Computed values

With DFT-PBEsol, we obtain for AlSc2In3N6 [#156] (remark: doubtful) an electron effective mass of 0.45 m_e. With revPBE0, we obtain for Ge2N2O [#36] (+1% uniaxial deformation along [010]) a theoretical smallest direct gap of 5.338 eV. Calculations on Rh2CuAl2 [#156] with DFT-r2SCAN yield a resistivity at 300 K of 23.2 μΩ cm. With BEEF-vdW, we obtain for Si2CGe [#31] (+1.2% uniaxial deformation along [010]) a volume of 15.1 Å³/atom. Calculations on YSc2GaN4 [Cmmm] (-0.8% biaxial strain in the (001) plane) with r²SCANh yield a theoretical smallest direct gap of 1.482 eV. Calculations on Rh2ZnSi [#123] with PBEsol+DMFT yield a theoretical band gap of 0.00 eV. Calculations on Al2Rh [#47] with DFT-HSE06 yield a theoretical band gap of 0.00 eV. With DFT-HSE06, we obtain for Nb2Ag [#69] (with the lattice vectors of Nb2Cu) a density of states within about 0.2 eV of the Fermi level of 0.515 states/eV per atom and a mean Fermi velocity of 5.940 10⁵ m/s. With PBEsol+DMFT, we obtain for Mg2HfTiO6 [#146] a theoretical band gap of 5.07 eV. Calculations on AcRhH6 [R-3m] with TASK yield a theoretical smallest direct gap of 3.390 eV. With DFT-PBEsol, we obtain for MgV2O6 [#12] (-3.6% strain along [100], no Poisson relaxation) (remark: doubtful: a label or description may not fit the structure that was computed; without LO-TO splitting) a highest zone-center phonon of 1004 cm-1. Measurements on unstrained MgV2O6 (monoclinic brannerite-type, C2/m) find a highest zone-centre phonon of 922 cm⁻¹ (powder, 300 K, Raman). With PBEsol+DMFT, we obtain for VHfCN [I-4m2] a largest lasting moment of a d shell in the paramagnet of 0.380 μB, a largest instantaneous moment of a d shell of 1.817 μB and a mass enhancement of the quasiparticles of 1.433.